Calculated properties

formula & space group & system & method & result & experiment \\
\hline
Mg2CdHgTe4 (magnesium cadmium mercury telluride) & P3m1 & +2% biaxial strain in the (0001) plane & TASK & calculated smallest direct gap 1.191 eV & - \\
SrCa5O6 & C2/m & - & QSGW & calculated smallest direct gap 7.589 eV & - \\
CdHgBe2Te4 (cadmium mercury beryllium telluride) & P3m1 & - & evGW0@r2SCAN & calculated smallest direct gap 1.528 eV & - \\
Be3Cd2Zn2S7 (beryllium cadmium zinc sulfide) & R3m & - & GW (G0W0@r2SCAN) & calculated smallest direct gap 3.030 eV & - \\
beta-Bi2Ti4O11 & - & +2% biaxial strain in the (001) plane, other dimensions held & HSE06 hybrid DFT & calculated smallest direct gap 3.956 eV; strain energy 10.74 meV/atom; average in-plane normal stress (+ tensile, − compressive) 6.742 GPa & - \\
SnC (tin carbide) & P3m1 & - & PBEsol0 & calculated smallest direct gap 2.293 eV & - \\
Mg2Hg2Se3Te & P3m1 & - & GW (G0W0@HSE06) & calculated smallest direct gap 1.059 eV & - \\
foordite SnNb2O6 & - & -4.5% biaxial strain in the (001) plane & r2SCAN+D3(BJ)-ATM & calculated smallest direct gap 1.838 eV & - \\
ZnSiN2 & I-42d & - & DFT-LDA & calculated smallest direct gap 3.399 eV & - \\
4H-SnSe2 & P63mc & - & HSE12 & calculated smallest direct gap 1.608 eV & SnSe2 (P-3m1): smallest direct gap = 1.62 eV (optical measurement) \\
CaFe2O4-type SrIn2O4 & - & -1.2% uniaxial strain along [001] & r2SCAN meta-GGA & calculated smallest direct gap 2.652 eV & unstrained SrIn2O4 (tunnel structure, Pnma): band gap = 3.6 eV \\
InAl3P2Sb2 & Cm & - & rVV10 & calculated smallest direct gap 0.645 eV & - \\
GaAl2N3 (gallium aluminum nitride) & P3m1 & +2% biaxial strain in the (0001) plane, other dimensions held & r2SCAN meta-GGA & calculated smallest direct gap 3.302 eV & GaAl2N3 (alloy, P63mc): band gap = 4.87 eV (film, optical transmittance and reflectance) \\
In4S4TeSe & Imm2 & +4.5% shear strain between [010] and [001] & HSE06 hybrid DFT & calculated smallest direct gap 2.454 eV & - \\
SO2 & P21 & at 1.5 GPa & TM & calculated smallest direct gap 3.164 eV & - \\
Pb4CdTeSe4 & I4/m & - & HSE06 hybrid DFT & calculated smallest direct gap 1.351 eV & - \\
LiAgGa2S4 (lithium silver gallium sulfide) & I-42m & -1.2% biaxial strain in the (001) plane & r2SCAN meta-GGA & calculated smallest direct gap 2.024 eV & - \\
YNbO4 (yttrium niobium oxide) & I41/amd & +3% shear strain between [100] and [001] & B1WC & calculated smallest direct gap 5.539 eV & unstrained YNbO4 (C2/c): band gap = 4.4 eV (transmittance) \\
MgPo & F-43m & - & HSE06 hybrid DFT & calculated smallest direct gap 1.825 eV; orientationally averaged effective hole mass (harmonic average) 0.276 m0; Hill shear modulus 11.32 GPa; polycrystalline Young's modulus (Hill) 30.36 GPa; single-crystal elastic constant C11 41.22 GPa; single-crystal elastic constant C12 27.25 GPa & - \\
BaMgAsF & P4/nmm & on the lattice of BaMgPF & GGA-PBEsol & calculated smallest direct gap 1.474 eV & - \\
LiBaAs (lithium barium arsenide) & P-6m2 & - & DFT-LDA & calculated smallest direct gap 0.441 eV & - \\
Cd3Hg2Zn3S8 & P3m1 & at 1.5 GPa & HSE06 hybrid DFT & calculated smallest direct gap 1.638 eV & - \\
GaAl2B2N5 & R3m & -1.5% biaxial strain in the (0001) plane & r2SCANh & calculated smallest direct gap 4.945 eV & - \\
Al5P3Sb2 & R3m & - & HISS & calculated smallest direct gap 1.762 eV; orientationally averaged effective hole mass (harmonic average) 0.266 m0 & - \\